Computed values

Experimentally, In3Al2P5 (alloy, P63mc) has a band gap of 2.23 eV (nanostructure, 300 K, photoluminescence). Calculations on a gallium dopant on an indium site (site 1 of 2) in In3Al2P5 [C2] (dopant: Ga, 16.7%) with DD-PBE0 yield a theoretical widest gap near the Fermi level of 2.214 eV and a theoretical gap between filled and empty levels of 2.214 eV.

With r²SCAN+rVV10, we obtain for Nb2RhCo(110) [P4/mmm] (slab thickness = 4.0 Å) a density of states within about 0.2 eV of the Fermi level of 1.411 states/eV per atom.

With r²SCAN, we obtain for the (100) surface of AcHO2 [P21/m] (8.7 Å film) an electron affinity of 1.19 eV.

With HSE06, we obtain for a (001) slab of Pd2Ni (around 12 Å thick, {110} surface in the parent cubic setting, substitutional Rh on the outermost Pd sites) a work function of 4.24 eV.